divanadium trisulfide (R-3c, No. 167) | HSE03 | calculated bandgap energy: 0.00 eV
Nb₃GaN (Cmcm, No. 63) | r²SCAN | longest Nb–X distance (X = first-shell neighbor): 2.209 Å
BeZn₄Te₅ (I-4, No. 82), in the BeCd₄Te₅ lattice | DD-PBE0 | calculated min. direct gap: 1.591 eV
CuSn₂ (Fm-3m, No. 225) | HSE12s (remark: doubtful) | electronic DOS in a window of about ±0.2 eV centered on the Fermi energy: 0.452 states/eV per atom | mean Fermi velocity ⟨vF⟩: 12.01 10⁵ m/s
InGaAl₂Sb₄ (P222, No. 16) | r²SCAN | volume per atom: 24.5 Å³ per atom
Fe₃Co₃Mn₂ (Fmmm, No. 69) | SevenNet-l3i5 (machine-learned potential) (remark: without LO-TO splitting) | highest phonon wavenumber at q = 0 (without LO–TO splitting): 321 cm⁻¹
Pb₅SnSe₆ (P-3m1, No. 164), +3% strain along the [0001] axis, no transverse cell relaxation | HSE06 | calculated min. direct gap: 0.680 eV | strain energy: 6.138 meV atom⁻¹ | uniaxial stress σ (positive in tension): 2.256 GPa
CsK2TlCl4 (P2/m) | PBEsol | lowest zone-centre optic mode frequency (negative when imaginary): 32.42 cm⁻¹ | ε∞ (isotropic average): 2.844 | onset of the high-absorption region (α ≥ 10/μm): 4.472 eV | optical reflectance for 589 nm light: 8.873 % | 589 nm refractive index: 1.849 | extinction coefficient at 589 nm: 0.000
Mg₂Pb₂SnSe₅ (I4/mmm, No. 139) | PBEsol | ΔHf: -0.74 eV per atom
LuPd₄ (I4/m, No. 87) | PBEsol | volume per atom: 16.0 Å³ per atom
La₃BiSe₂ (P-3m1, No. 164), pressure: 0.5 GPa | vdW-DF2 | volume per atom: 33.6 Å³ per atom
La₄SeS₃O₄ (Cm, No. 8) | PBEsol | effective mass of electrons: 0.51 m0
MgGa₂SiAs₄ (Ama2, No. 40) | PBEsol | volume per atom: 23.2 Å³ per atom
ScSb2O4Cl (P4/mmm) | PBEsol | B0: 93 GPa
C₆H₁₈N₈O₆Te₂ (P-1, No. 2) | r²SCAN+D3(BJ) | ρ: 2.384 g/cm^3 | average nearest-neighbor distance ⟨dNN⟩: 1.131 Å | unit cell dimension c: 8.196 Å | average distance from the Te site to the atoms in its nearest-neighbour shell: 2.059 Å
Ba₂CaRuSe₆ (I4/m, No. 87) | mBEEF (remark: doubtful: it includes the strain energy of another functional's geometry) | ΔHf: -1.24 eV per atom
Zr₃RuZn₂ (P4/mmm, No. 123) | r²SCAN (remark: doubtful: the average over energy may be far from the value at the Fermi level itself, and can even change the other way) | electronic DOS in a window of about ±0.4 eV centered on the Fermi energy: 0.477 states/eV per atom
ZrTeFI (Pm, No. 6) | r²SCAN+D3(BJ) | volume per atom: 25.2 Å³ per atom
RuBi₂O₆ (C2/m, No. 12), (100)-plane biaxial strain: +1.6%, cell clamped out of plane | PBEsol | electronic DOS in a window of about ±0.4 eV centered on the Fermi energy: 0.361 states/eV per atom | strain energy: 6.397 meV atom⁻¹ | average in-plane normal stress (+ tensile, − compressive): 5.156 GPa
Ru₂Co₂Ag (I4mm, No. 107) | PBEsol+SOC | calculated bandgap energy: 0.00 eV
B7NSb6 (I-4m2) | r²SCAN+D3(BJ) | electronic DOS in a window of about ±0.4 eV centered on the Fermi energy: 0.060 states/eV per atom
MgCdY6Si4 (P4/mmm) | r²SCAN | electronic DOS in a window of about ±0.4 eV centered on the Fermi energy: 0.754 states/eV per atom
spinel Co3Se4 (Fd-3m) | r²SCAN | ρ: 6.974 g/cm^3 | average nearest-neighbor distance ⟨dNN⟩: 2.285 Å | lattice parameter a: 9.791 Å | average distance from the Co site to the atoms in its nearest-neighbour shell: 2.344 Å [observed: density = 6.17 g/cm³ (bornhardtite)]
C₁₈H₁₆Cl₂N₄Pd (P-1, No. 2), pressure: 1 GPa | HSE06+D3 (remark: doubtful) | effective mass of electrons: 8.76 m0
GdIn4 (P21/m) | PBEsol | average of the 12 shortest interatomic distances from the Gd site: 3.277 Å
LiAcFeH6 (P3m1) | PET-OMat-S (machine-learned potential) | ΔHf: -0.42 eV per atom
Ag7Sn2 (P-3m1) | PBEsol | volume per atom: 18.1 Å³ per atom
RuCo₂Ni₂Si₁₀ (R3m, No. 160) | revTPSS (remark: doubtful: it includes the strain energy of another functional's geometry) | ΔHf: -0.48 eV per atom
Li₂GeBr₄ (I4/mmm, No. 139) | MS0 | effective mass of electrons: 0.19 m0
austenitic Ni₂MnGa | r²SCAN | lattice parameter a: 5.770 Å | ρ: 8.368 g/cm^3 | average nearest-neighbor distance ⟨dNN⟩: 2.499 Å [observed: a = 5.825 Å (cubic L2_1 Heusler austenite, powder, neutron diffraction), density = 8.1 g/cm³ (cubic austenite, single crystal, composition close to stoichiometric)]
NbSn₂SSe₅ (P3m1, No. 156), pressure: 1.5 GPa | rev-vdW-DF2 | volume per atom: 23.2 Å³ per atom
InSiO3 (P-31m), on the lattice of InGeO3 | HSE06 | calculated bandgap energy: 2.57 eV